{"compound": "zinc-blende ZnS", "space_group": "F4̄3m, No. 216", "method": "r2SCAN", "GH [GPa]": 34.47, "modulus of elasticity (Hill average) [GPa]": 89.96, "elastic constant C11 [GPa]": 103.2, "elastic constant C12 [GPa]": 63.76, "elastic constant C44 [GPa]": 50.04, "observed": "shear modulus 31.5 GPa (cubic), Young's modulus 75 GPa (zincblende), C11 104.6 GPa (single crystal, 300 K), C12 65.34 GPa (cubic, single crystal, 298 K), C44 46.13 GPa (sphalerite, 298 K)"}
{"compound": "CuO", "space_group": "P4₂/mmc, No. 131", "system": "-1% uniaxial strain along [110]", "method": "PBE", "lowest zone-center optical phonon frequency (negative if imaginary) [cm⁻¹]": 172.1}